Simulation summary

With GW (G₀W₀@PBEsol), we obtain for TlInS2 (thallium indium disulfide) (R-3m, No. 166) a computed minimum direct band gap of 1.692 eV. In the lab, TlInS2 (monoclinic layered, C2/c) shows a smallest direct gap of 2.28 eV (300 K, optical measurements). Calculations on MgIr2O4 (Fd-3m, No. 227) (+2% isotropic strain within the (001) plane) with HSE06@PBE yield a computed minimum direct band gap of 2.583 eV.